RbLiSnBrCl₅ [P1, #1] / DFT-r2SCAN / effective mass of electrons: 1.05 m_0
trirutile MgTa₂O₆, point defect Ru_{Ta}, 1 in 8 / DFT-PBEsol / net μ_spin per cell: 3 Bohr magnetons / largest on-site spin moment: 1.608 Bohr magnetons
Au₈Ge [I4/mmm, #139], neutral point defect Ge_{Au} (next to 11 Au and 1 Ge), 27-atom cell, Ge-rich / DFT (LDA) (remark: doubtful: it includes the strain energy of another functional's geometry) / ΔEf: 0.08 eV
BaIr [P63/mmc], neutral Ba vacancy, 32-atom cell / DFT-HSE06 (remark: doubtful) / electronic density of states near the Fermi level (within about 0.4 eV): 0.481 states/eV per atom
corundum-type V₂O₃ [R3̄c, #167] / DFT-PBEsol (remark: doubtful) / cell volume per atom: 9.4 Å³/atom [observed: volume 9.88 Å³/atom (diffraction)]
Ba₂ScPd₄Sn₃ [P4̄m2, #115], neutral point defect Sc_{Pd} (site 3 of 3), 30-atom cell / DFT-r2SCAN / average displacement of first-nearest-neighbor atoms away from the defect site: 0.152 Å / largest host-atom relaxation distance: 0.427 Å
ordered ZrSe₀.₂₅S₀.₇₅ [C2, #5] / DFT-r2SCAN / mixing enthalpy with respect to I41md ZrS and I41md ZrSe: 16.20 meV per atom
FeCu₂Al₄(0001) surface [R3̄m, #166], 13.2 Å film / DFT-r2SCAN / workfunction: 4.43 eV
SrCa₄Au₂, thin (001)-oriented layer, about 8 Å thick (on the ordered crystal's own axes), with Ba for the outermost Ca / MS-PBEl / electronic density of states near the Fermi level (within about 0.2 eV): 0.807 states/eV per atom
V₂PtNi₈(100) surface [C2/m, #12], 12.4 Å film / DFT-r2SCAN / computed energy gap: 0.00 eV
Na2HgSnSe4 [I-4], In substituting for Hg, 1 in 4 / PBEsol+D3 (remark: doubtful: it includes the strain energy of another functional's geometry) / ΔE_sub: 0.00 eV
Hg2SeTe [Pmn21], (100) surface, 13.4 Å film / HSE12s / computed energy gap: 1.03 eV
CaPb2SnTe4 [P2/m] / MACE-MPA-0 (machine-learned potential) / enthalpy of formation: -0.70 eV per atom
In₄N₃P [Pm, #6], neutral point defect Pᵢ, 32-atom cell / DFT-r2SCAN / computed widest band gap in the vicinity of the Fermi level: 0.290 eV / computed HOMO-LUMO energy gap ΔEHL: 0.241 eV
Nb₅Ge₂Sb [I4/mcm, #140], neutral point defect Sb_{Nb} (11-fold site), 32-atom cell, from the pure elements / DFT-r2SCAN / ΔEf: 2.62 eV
VIrRh2 [P4/mmm], neutral C interstitial, 32-atom cell / optB86b-vdW / electronic density of states near the Fermi level (within about 0.4 eV): 0.738 states/eV per atom
LiTl2GaF6 [P-3m1] / DFT-HSE06 / a-axis length: 6.036 Å / lattice constant c: 5.084 Å / mass per unit volume: 6.206 g/cm³ / mean nearest-neighbor separation: 2.137 Å / separation of the closest pair of atoms: 1.897 Å
Ti₁₅Te₁₀Br₂ [P1̄, #2], far pair / DFT-HSE06 / electronic density of states near the Fermi level (within about 0.4 eV): 0.537 states/eV per atom
PbBrI [R3̄m, #166], point defect Te_{I}, 1 in 8 / DFT-HSE06 / computed widest band gap in the vicinity of the Fermi level: 1.966 eV / computed HOMO-LUMO energy gap ΔEHL: 0.000 eV / net μ_spin per cell: 1 Bohr magnetons / largest on-site spin moment: 0.395 Bohr magnetons
Y₂Pt₃CuGe₄ [P4̄m2, #115], neutral point defect V_{Ge} (site 1 of 3), 30-atom cell / DFT-PBEsol / electronic density of states near the Fermi level (within about 0.4 eV): 0.448 states/eV per atom
MnPt₅P [P4/mmm, #123] / DFT-r2SCAN / electronic density of states near the Fermi level (within about 0.4 eV): 0.407 states/eV per atom / spin polarization ratio near the Fermi energy: 21.72 % / largest on-site spin moment: 4.276 Bohr magnetons [observed: ordered moment 3.051 μB (for Mn, 9 K, powder neutron diffraction)]
Ca6O5F [C2/m], Cl substituting for O (site 3 of 3), 1 in 15 / BEEF-vdW / electronic density of states near the Fermi level (within about 0.4 eV): 0.236 states/eV per atom
Sb₂OSSe [C2/m, #12], nanosheet, 1 layer / r²SCAN+D3(BJ) / cleaving energy: 0.41 J/m2
MgSn₅Te₆(010) surface [C2/m, #12], 6.6 Å film / DFT-r2SCAN / mean nearest-neighbor separation: 3.045 Å / separation of the film's two opposite outermost atomic planes: 4.280 Å / separation of the closest pair of atoms: 2.979 Å